Compound & Symmetry & Method & Remark & Result & experiment \\
\hline
FeGaO3 & Pna21 & r2SCAN+U & - & highest magnetic moment on any atom 3.93 Bohr magnetons; magnetization 0.00 T; lowest energy among non-FM spin configurations, referenced to FM -116.2 meV per magnetic atom & FeGaO3 (Pc2_1n, Pna21): ordered moment = 3.9 μB (for Fe, Fe1 site); FeGaO3 (orthorhombic Pc2_1n, Pna21): saturation moment per atom = 0.09 μB (ceramic, 5 K, vibrating sample magnetometry) \\
tetragonal Mn2Pt2Rh & I4mm & GGA-PBE & - & highest magnetic moment on any atom 3.53 Bohr magnetons; magnetization 0.00 T; magnitude of the spin polarization at the Fermi level 0.0 %; lowest energy among non-FM spin configurations, referenced to FM -321 meV per magnetic atom & - \\
cubic F6HfMn & Fm-3m & r²SCAN & - & highest magnetic moment on any atom 4.26 Bohr magnetons; magnetization 0.00 T; lowest energy among non-FM spin configurations, referenced to FM -1 meV per magnetic atom & - \\
orthorhombic Li3Mg2O6Os & Fddd & r²SCAN & - & highest magnetic moment on any atom 1.41 Bohr magnetons; magnetization 0.00 T; lowest energy among non-FM spin configurations, referenced to FM -18 meV per magnetic atom & - \\
LiFePd2 & Fm-3m & GGA-PBE & - & highest magnetic moment on any atom 3.23 Bohr magnetons; magnetization 0.79 T; magnitude of the spin polarization at the Fermi level 73 %; lowest energy among non-FM spin configurations, referenced to FM 37 meV per magnetic atom & - \\
orthorhombic FeInO4Zn & Imma & r2SCAN+U+rVV10 & - & highest magnetic moment on any atom 4.02 Bohr magnetons; magnetization 0.00 T; lowest energy among non-FM spin configurations, referenced to FM -11 meV per magnetic atom & - \\
trigonal FFeK2O3 & P-3m1 & r²SCAN & the magnetic order is undecided & highest magnetic moment on any atom 2.07 Bohr magnetons; magnetization 0.00 T; lowest energy among non-FM spin configurations, referenced to FM 0.0 meV per magnetic atom & - \\
monoclinic Cr2Mn3O8 & C2/m & r²SCAN & - & highest magnetic moment on any atom 3.58 Bohr magnetons; magnetization 0.95 T; magnitude of the spin polarization at the Fermi level 100 %; lowest energy among non-FM spin configurations, referenced to FM -14.8 meV per magnetic atom & - \\
triclinic O12V7 & P-1 & r2SCAN+U & - & highest magnetic moment on any atom 1.48 Bohr magnetons; magnetization 0.67 T; lowest energy among non-FM spin configurations, referenced to FM 24.8 meV per magnetic atom & - \\
monoclinic NiO6V2 & P2_1/c & r²SCAN & - & highest magnetic moment on any atom 1.55 Bohr magnetons; magnetization 0.00 T; lowest energy among non-FM spin configurations, referenced to FM -2 meV per magnetic atom & - \\
orthorhombic Ba4Co2O10Sr3 & Immm & r²SCAN & - & highest magnetic moment on any atom 2.64 Bohr magnetons; magnetization 0.00 T; lowest energy among non-FM spin configurations, referenced to FM -141 meV per magnetic atom & - \\
tetragonal H4La3Mn2Si2 & I4/mmm & r²SCAN & - & highest magnetic moment on any atom 3.64 Bohr magnetons; magnetization 0.00 T; magnitude of the spin polarization at the Fermi level 0.0 %; lowest energy among non-FM spin configurations, referenced to FM -249 meV per magnetic atom & - \\
orthorhombic F4Rh & Fdd2 & r²SCAN & - & highest magnetic moment on any atom 0.51 Bohr magnetons; magnetization 0.19 T; lowest energy among non-FM spin configurations, referenced to FM 1.4 meV per magnetic atom & - \\
Eu2AlTaO6 & I4/m & GGA-PBE & - & highest magnetic moment on any atom 6.67 Bohr magnetons; magnetization 1.36 T; lowest energy among non-FM spin configurations, referenced to FM 1 meV per magnetic atom & - \\
triclinic Cr3O10V3 & P-1 & r2SCAN+U & - & highest magnetic moment on any atom 2.44 Bohr magnetons; magnetization 0.00 T; lowest energy among non-FM spin configurations, referenced to FM -2 meV per magnetic atom & - \\
rhombohedral AgCuF6K2 & R3 & r²SCAN & the magnetic order is undecided & highest magnetic moment on any atom 1.19 Bohr magnetons; magnetization 0.15 T; lowest energy among non-FM spin configurations, referenced to FM 0.0 meV per magnetic atom & - \\
hexagonal Fe6Ge4Li3 & P6/mmm & r²SCAN & - & highest magnetic moment on any atom 2.40 Bohr magnetons; magnetization 0.00 T; magnitude of the spin polarization at the Fermi level 0.0 %; lowest energy among non-FM spin configurations, referenced to FM -97 meV per magnetic atom & - \\
rhombohedral C2TaV & R-3m & r2SCAN+rVV10 & - & highest magnetic moment on any atom 0.32 Bohr magnetons; magnetization 0.00 T; magnitude of the spin polarization at the Fermi level 0.0 %; lowest energy among non-FM spin configurations, referenced to FM -1 meV per magnetic atom & - \\
C15 GdNi2 & - & GGA-PBE & - & highest magnetic moment on any atom 6.95 Bohr magnetons; magnetization 0.00 T; magnitude of the spin polarization at the Fermi level 0.0 %; lowest energy among non-FM spin configurations, referenced to FM -3 meV per magnetic atom & saturation magnetisation = 1.696 T (MgCu2 type, 0 K) \\
tetragonal EuNiO2 & P4/mmm & r²SCAN & - & highest magnetic moment on any atom 6.38 Bohr magnetons; magnetization 1.38 T; magnitude of the spin polarization at the Fermi level 84 %; lowest energy among non-FM spin configurations, referenced to FM -16 meV per magnetic atom & - \\
tetragonal As2Np & P4/nmm & GGA-PBE & - & highest magnetic moment on any atom 3.06 Bohr magnetons; magnetization 0.00 T; magnitude of the spin polarization at the Fermi level 0.0 %; lowest energy among non-FM spin configurations, referenced to FM -7 meV per magnetic atom & ordered moment = 1.45 μB (single crystal, for Np, ferromagnetic phase below 18 K, moments along c, neutron diffraction) \\
tetragonal Co2Mn & I4/mmm & GGA-PBE & - & highest magnetic moment on any atom 2.76 Bohr magnetons; magnetization 0.74 T; magnitude of the spin polarization at the Fermi level 25 %; lowest energy among non-FM spin configurations, referenced to FM -29 meV per magnetic atom & - \\
monoclinic CrMnO3 & Cc & r2SCAN+U & - & highest magnetic moment on any atom 3.35 Bohr magnetons; magnetization 0.00 T & - \\
Cu2ZnO3 & F222 & r2SCAN+rVV10 & - & highest magnetic moment on any atom 0.61 Bohr magnetons; magnetization 0.00 T; lowest energy among non-FM spin configurations, referenced to FM -26.3 meV per magnetic atom & - \\